Al2GaP2As (I-4m2); r²SCAN; theoretical smallest direct gap 2.072 eV
CdBeSSe (P3m1), ε_biax = -2.4% in the (0001) plane; GGA-PBEsol; theoretical smallest direct gap 0.684 eV
tetragonal SiS2 (I-42d); HSE06@PBE; theoretical smallest direct gap 4.087 eV
rubidium silicofluoride (Fm-3m), fixed K2SiF6 cell; HSE06@PBE; theoretical smallest direct gap 10.38 eV
SiGe (P-3m1), [0001] axis strained uniaxially by +1.2%; GW (G0W0@PBE); theoretical smallest direct gap 0.784 eV
Al2ScN3 (I-4m2), fixed GaAl2N3 cell; GGA-PBE; theoretical smallest direct gap 2.462 eV
NaNCO (R3m); MS2; theoretical smallest direct gap 4.999 eV
MgZnO2 (P4/mmm), -1.2% biaxial strain in the (001) plane; PW91; theoretical smallest direct gap 2.733 eV; vs observed: MgZnO2 (alloy, P63mc): band gap 4.5 eV (film)
cubic indium monophosphide (F-43m), external pressure of 2 GPa; GGA-PBEsol; theoretical smallest direct gap 0.709 eV; vs observed: InP (cubic (-43m), F-43m) at ambient pressure: band gap 1.35 eV
halite (common salt), [110] axis strained uniaxially by -0.8%; GW (G0W0@PBE); theoretical smallest direct gap 8.061 eV; vs observed: unstrained NaCl (Fm-3m): band gap 8.5 eV
wurtzite aluminium arsenide; r²SCAN; theoretical smallest direct gap 2.290 eV; vs observed: AlAs (zincblende, F-43m): smallest direct gap 2.95 eV (300 K)
SrMg2As2 (P-3m1); HSE06@PBE; theoretical smallest direct gap 2.349 eV
Al2HgS4 (Fd-3m); HSE06@PBE; theoretical smallest direct gap 2.492 eV
zinc-blende ZnSe (F-43m), [111] axis strained uniaxially by +1%; HSE06@PBE; theoretical smallest direct gap 2.337 eV; vs observed: ZnSe (F-43m): band gap 2.7 eV (p-type)
half-Heusler AlLiSi, ε_biax = -2% in the (110) plane; HSE; theoretical smallest direct gap 2.082 eV
RbO3Br (R3m), -1% biaxial strain in the (0001) plane; BLYP (remark: doubtful: it relaxed to a cell whose proportions differ from the given one's by over 8%); theoretical smallest direct gap 3.530 eV
antiperovskite K3IO; GGA-PBE; theoretical smallest direct gap 1.038 eV
zinc-blende CdTe (F-43m); r²SCAN; theoretical smallest direct gap 1.175 eV; vs observed: band gap 1.45 eV (bulk)
Ca3BN3 (P4/mmm), -3.6% biaxial strain in (001), no Poisson relaxation; HSE06@PBE; theoretical smallest direct gap 1.642 eV
boron nitride (Fmm2); HSE06@PBE; theoretical smallest direct gap 5.916 eV; vs observed: BN (hexagonal (h-BN), P63/mmc): smallest direct gap 6.4 eV (film, 300 K, photocurrent spectroscopy)
AlGaAs2 (P3m1), [0001] axis strained uniaxially by +2.4%; PBE0; theoretical smallest direct gap 2.122 eV
antifluorite dimagnesium silicide, [111] axis strained uniaxially by -1.2%; HSE03; theoretical smallest direct gap 2.390 eV; vs observed: unstrained Mg2Si (Fm-3m): smallest direct gap 2.17 eV
AlB2N2P (I-4m2), ε_biax = +2.4% in the (001) plane; GW (G0W0@PBE); theoretical smallest direct gap 2.295 eV
MgAgAs-type PtTiGe; DFT-LDA; theoretical smallest direct gap 1.811 eV